Formula	Space group	System	measured	Theory	Remark	Result
Ag5Al2	I4/mmm	at 2.5 GPa	-	DFT (LDA)	-	density of states within about 0.2 eV of the Fermi level 0.232 states/eV per atom
lithium barium orthosilicate (Li2BaSiO4)	No. 121	+2% biaxial strain in the (100) plane	-	evGW@r²SCAN	-	theoretical band gap 7.67 eV
HfFe4Al8	No. 139	at 5 GPa	-	hybrid DFT (HSE06)	-	magnetic moment 0.58 μB per atom
UNi2P2	No. 129	-	-	MACE-MPA-0 (machine-learned potential)	-	bulk modulus 147 GPa
TaAlGe	I4mm	-	-	hybrid DFT (HSE06)	without LO-TO splitting	highest zone-center phonon 281 cm⁻¹
Nb2GeO6	No. 15	on the lattice of Nb2SnO6	-	DFT (PBEsol)	-	hole mass (harmonic mean over directions) 1.409 m_e
HfZrN2	No. 166	-	-	optB88-vdW	-	density of states within about 0.2 eV of the Fermi level 0.320 states/eV per atom; mean Fermi velocity 8.111 10⁵ m/s
Pb2AgCuS2F2	No. 115	-	-	DFT (LDA)	doubtful: it includes the strain energy of another functional's geometry	formation energy -1.09 eV per atom
Se2S	No. 4	at 4 GPa	-	DFT (LDA)	doubtful	hole mass (harmonic mean over directions) 0.647 m_e
RuAlO4	P21/c	-	-	DFT (PBEsol)	doubtful	volume 9.7 Å³ per atom
Cd3Zn2STe4	No. 8	-	-	PET-OMat-S (machine-learned potential)	-	lowest optical phonon at the zone centre (negative if imaginary) 31.67 cm⁻¹
C10H15N3O8	No. 1	at 4 GPa	-	HSE06+D3	doubtful	electron effective mass 5.14 electron masses
C8H6Se2	No. 14	at 2 GPa	-	B1WC	-	theoretical smallest direct gap 3.422 eV
SrAg2CuF8	No. 82	-	-	MS1	-	magnetic moment 0.08 μB per atom
MgPtSn	F-43m	-	-	rVV10	-	lowest optical phonon at the zone centre (negative if imaginary) 132.3 cm⁻¹
tetragonal CHN	-	at 1.5 GPa	-	HSE06+BSE	-	binding energy of the lowest direct exciton 3.820 eV; energy of the lowest bright exciton 5.466 eV; refractive index at 589 nm with excitons 1.687
ferberite (iron tungstate)	No. 13	+2.25% biaxial strain in the (001) plane	FeWO4 (P2/c): ordered moment = 4.75 μB (for Fe, at 30 K, by neutron diffraction, on a powder)	SCAN	-	density of states within about 0.4 eV of the Fermi level 0.377 states/eV per atom; spin polarisation near the Fermi level -99.40 %; largest spin moment on one atom 3.694 μB
beryllium selenide (BeSe)	No. 164	on the lattice of BeS	-	LMBJ	-	electron effective mass 0.52 electron masses
MnRhAsO	No. 59	spins parallel	-	DFT (PBEsol)	-	volume 17.0 Å³ per atom
W2Mo4AlGa	No. 2	Pmmm order	-	DFT (r2SCAN)	-	lattice constant a 4.930 Å; lattice constant b 4.934 Å; lattice constant c 4.992 Å; density 11.60 g/cm³; mean distance to the nearest neighbour 2.544 Å
NaSrHfNbO6	No. 129	-	-	DFT (PBEsol)	-	volume 13.1 Å³ per atom
NiIn5	No. 140	-1.5% biaxial strain in the (001) plane	-	DFT (PBEsol)	-	density of states within about 0.4 eV of the Fermi level 0.360 states/eV per atom; energy relative to the unstrained cell 2.399 meV/atom; mean in-plane stress, positive in tension -1.429 GPa
HfNi6Ge6	No. 191	-1.5% biaxial strain in the (0001) plane	-	r²SCAN+SOC	-	volume 12.9 Å³ per atom
CrV3P4	No. 6	-2% biaxial strain in the (001) plane	-	HSEsol	-	energy relative to the unstrained cell 11.09 meV/atom; mean in-plane stress, positive in tension -7.512 GPa
CsCdBiBr6	No. 163	-	-	hybrid DFT (HSE06)	-	theoretical band gap 4.44 eV
LaMnSbO6	No. 149	at 9 GPa	-	hybrid DFT (HSE06)	doubtful	electron effective mass 1.83 electron masses
carbon dioxide-III	No. 64	+0.75% biaxial strain in the (010) plane	-	r²SCAN+D4	-	theoretical band gap 7.30 eV
Na2OsRuF12	No. 5	-	-	hybrid DFT (HSE06)	-	magnetic moment 0.38 μB per atom
LaZrNbO6	No. 163	-	-	MS2	doubtful	hole mass (harmonic mean over directions) 1.875 m_e
YScCu2O4	P-3m1	-2.4% biaxial strain in the (0001) plane	-	mBJ	doubtful	hole mass (harmonic mean over directions) 4.638 m_e
C15 NpRu2	-	-	-	hybrid DFT (HSE06)	doubtful	theoretical band gap 0.00 eV
In2Ga2GeO8	No. 12	-2% biaxial strain in the (001) plane	-	MACE-MPA-0 (machine-learned potential)	-	energy relative to the unstrained cell 8.065 meV/atom; mean in-plane stress, positive in tension -5.021 GPa